With PBEsol, we obtain for LiBiGe2O6 (P4/mmm) (remark: doubtful: it includes the strain energy of another functional's geometry) an energy of formation of -1.50 eV per atom.

With PET-OMat-S (machine-learned potential), we obtain for SiGe (Imm2) a volume of 23.2 Å³ per atom.

Calculations on PdTi2ZrSi4 (Pm, no. 6) (uniaxially strained by -1.5% along [010]) with PBEsol yield an energy relative to the unstrained cell of 1.617 meV/atom and a uniaxial stress, positive in tension of -2.154 GPa.

With PBEsol, we obtain for ordered Sn0.5Ge0.5O2 (Pmn2_1, no. 31) (uniaxially strained by -2% along [100]) a lattice constant a of 3.004 Å, a lattice constant b of 9.299 Å, a lattice constant c of 4.609 Å, a density of 6.587 g/cm³, a mean distance to the nearest neighbour of 1.942 Å and a shortest distance from Sn to its first shell of neighbours of 2.017 Å.

With r2SCAN, we obtain for InAlGaP3 (P3m1, no. 156) a hole mass (harmonic mean over directions) of 0.283 m_e.

Calculations on Mo2HfCN2 (P3m1, no. 156) with PET-OMat-S (machine-learned potential) yield a lowest optical phonon at the zone centre (negative if imaginary) of 89.29 cm⁻¹.

Calculations on ZrTiN2 (Cmmm) (-1% biaxial strain in the (010) plane) with LDA yield a calculated band gap of 0.00 eV.

With r2SCAN, we obtain for MgC2 (C2/c, no. 15) a calculated smallest direct gap of 3.985 eV.

With PET-OMAD-S (machine-learned potential), we obtain for Ge2Bi2Te5 (Cm, no. 8) a lowest optical phonon at the zone centre (negative if imaginary) of -67.66 cm⁻¹.

With PBE+D3(BJ), we obtain for ordered In0.25Ga0.75Se0.75S0.25 (P3m1, no. 156) (uniaxially strained by +1.5% along [1-100]) a lowest optical phonon at the zone centre (negative if imaginary) of 20.21 cm⁻¹.

With r2SCAN, we obtain for Al8Cu4Y (I4/mmm, no. 139) a density of states within about 0.4 eV of the Fermi level of 0.242 states/eV per atom.

With SCAN, we obtain for ScAl2 (Fd-3m) (on the lattice of YAl2) a density of states within about 0.2 eV of the Fermi level of 0.588 states/eV per atom.

With PBE, we obtain for orthorhombic NiSi (Pnma, no. 62) a volume of 12.2 Å³ per atom. When it is measured, the volume is 12.15 Å³/atom (diffraction).

With r2SCAN, we obtain for Ta2NbC3 (Immm) (+3.6% shear strain between [100] and [010]) a density of states within about 0.2 eV of the Fermi level of 0.304 states/eV per atom.

With PBEsol, we obtain for GeTiCSn (Pmm2, no. 25) a volume of 18.9 Å³ per atom.

With GFN1-xTB (tight binding), we obtain for ZrW3Se8 (P-6m2, no. 187) a lowest optical phonon at the zone centre (negative if imaginary) of 12.89 cm⁻¹.